Computed values

formula & space group & case & experiment & functional & V/N [Å³/atom] \\
\hline
monoclinic Ag2P2S7 & C2/m & - & - & r2SCAN meta-GGA & 22.7 \\
monoclinic MgNi2O3 & C2/m & - & - & MACE-MPA-0 (machine-learned potential) & 9.7 \\
orthorhombic ordered Cu2Zn0.5Cd0.5AlTe4 & Amm2 & -1% biaxial strain in the (001) plane & - & SevenNet-0 (machine-learned potential) & 28.6 \\
rhombohedral Li3CuBr6 & R3 & - & - & r2SCAN meta-GGA & 22.9 \\
orthorhombic CoFe5 & Amm2 & - & - & PET-OMat-S (machine-learned potential) & 10.4 \\
CoNi3Si8 & Cmmm & +1.5% biaxial strain in the (010) plane & - & r2SCAN meta-GGA & 12.9 \\
tetragonal Fr2AsOF5 & I4mm & at 1.5 GPa & - & DFT (PBEsol) & 19.8 \\
tetragonal TaTi3 & I4/mmm & - & - & TPSS & 17.2 \\
rhombohedral In2Ga4AlP7 & R3m & - & - & PET-OMAD-S (machine-learned potential) & 21.6 \\
tetragonal ordered SrSe0.5Te0.5 & P4/nmm & - & - & DFT (PBEsol) & 38.3 \\
tetragonal TaMn2Ga & P4/mmm & - & - & DFT (PBEsol) & 13.0 \\
monoclinic C10H10Fe & P21/c & at 4 GPa & - & PET-OMAD-S+D3(BJ) (machine-learned potential) & 7.2 \\
RuCoSi4 & R-3m & at 15 GPa & - & r2SCAN meta-GGA & 12.8 \\
tetragonal Pd5Au2Cu & I4/mmm & - & - & EAM (force field) & 15.0 \\
CdPo & F-43m & - & volume 37.01 Å³/atom (diffraction) & DFT (PBEsol) & 37.4 \\
V4AgAuS8 & Cm & at 4.5 GPa & - & DFT (PBEsol) & 17.5 \\